Simulation summary

K2CuGaCl6 (Fm-3m)
functional: PBE+D4
calculated band gap: 0.00 eV

orthorhombic cobalt(II) selenide (CoSe) (Cmcm), +1% biaxial strain in the (001) plane
functional: DFT-PBE
calculated band gap: 0.00 eV

hexagonal Cd2InAlO5 (P6_3/mmc)
functional: DFT-r2SCAN
calculated band gap: 0.76 eV

cubic copper nitride, -1.2% uniaxial strain along [001]
functional: DFT-PBEsol
remark: doubtful: the gap is so narrow that the bands may be crossed or inverted
calculated band gap: 0.04 eV
experimental value: unstrained Cu3N (Pm-3m): band gap 1.75 eV

tetragonal MnRuSn4 (I422)
functional: DFT-r2SCAN
calculated band gap: 0.00 eV

RbCl (Pm-3m), -1% biaxial strain in the (110) plane
functional: DFT-PBE
calculated band gap: 5.18 eV
experimental value: unstrained RbCl (NaCl type, Fm-3m): band gap 8.2 eV

orthorhombic lead titanate (PbTiO3) (Amm2)
functional: RPBE
calculated band gap: 2.47 eV

LiBF4 (Cmcm)
functional: PBEsol+U
remark: doubtful: it relaxed to a cell whose proportions differ from the given one's by over 8%
calculated band gap: 8.73 eV

trigonal Ga3AlN4 (P3m1)
functional: DFT-HSE06
calculated band gap: 3.68 eV
experimental value: Al0.25Ga0.75N (alloy, amorphous): optical gap 4.1 eV (film, from transmission cutoff near 300 nm, UV-visible transmission)

hexagonal In2GaAlS6 (P-6m2)
functional: PBE+D4
calculated band gap: 0.38 eV

hexagonal WSSe (P-6m2), +2% biaxial strain in the (0001) plane, other dimensions held
functional: DFT-r2SCAN
calculated band gap: 0.55 eV
experimental value: WSSe (P3m1): optical gap 1.9 eV (film, 1 layer, 0 K, photoluminescence)

tetragonal PZT 50/50 (Pb2ZrTiO6) (I4mm)
functional: DFT-PBEsol
calculated band gap: 2.17 eV

AlAsO4 (P3121)
functional: DFT (LDA)
calculated band gap: 3.59 eV

trigonal W4S7Se (P3m1), +0.8% biaxial strain in the (0001) plane
functional: GFN1-xTB (tight binding)
calculated band gap: 1.05 eV

BaSrHfSnO6 (P42/mmc), -1.5% biaxial strain in the (001) plane
functional: DFT-PBEsol
calculated band gap: 3.77 eV

rhombohedral GeSi3 (R3)
functional: r2SCAN+rVV10
calculated band gap: 0.59 eV